Q: What does DFT-PBEsol give for BaGeP2 (I-42d)?
A: The softest optical mode frequency at q = 0 (negative if unstable) is 69.43 1/cm.

Task: estimate the DFT (LDA) result for ZnTe (R3m).
Answer: volume 27.4 Å³/atom
In experiments on ZnTe (F-43m), the volume is 28.22 Å³/atom (diffraction).

Task: estimate the DFT-r2SCAN result for CsSbS2 (R-3m).
Answer: electron effective mass 0.26 m₀

Task: estimate the DFT-r2SCAN result for epsilon-Hf3N2.
Answer: E_f -1.61 eV atom⁻¹

Task: estimate the PET-MAD-S 1.6 (machine-learned potential) result for Ca2PbS3 (P-3m1).
Answer: incompressibility 58 GPa

Task: estimate the DFT-PBEsol result for Ag2ZnSiS3Se (Cm).
Answer: shear modulus (VRH average) 21.35 GPa, Young's modulus (Voigt–Reuss–Hill average) 58.08 GPa, Poisson's ratio (Voigt–Reuss–Hill average) 0.360, longitudinal sound velocity vl (polycrystalline) 4.504 km/s and aggregate shear-wave velocity VS 2.107 km/s

Task: estimate the DFT-PBEsol result for TiCu4Al (Cmmm).
Answer: Debye temperature ΘD from the average sound velocity 411.9 K

Q: What does DFT-PBEsol give for Na2AgTiF7 (Cm) (remark: doubtful)?
A: The electron effective mass is 2.90 m₀.

Task: estimate the DFT-r2SCAN result for TiSi3O8 (P2/m).
Answer: incompressibility 289 GPa

Q: What does DFT-HSE06 give for ordered MgSe0.125S0.125Te0.75 (Pm)?
A: The calculated minimum direct band gap is 3.284 eV.

Task: estimate the DFT-HSE06 result for AgSn2 (Fm-3m) (+1.6% biaxial strain in the (111) plane, other dimensions held).
Answer: energy difference ΔE with respect to the unstrained lattice 4.799 meV/atom and half-trace of the in-plane stress tensor (compression negative) 1.824 GPa

Q: What does rMS-RPBEl give for VAgSi2 (P4/mmm)?
A: The volume is 14.6 Å³/atom.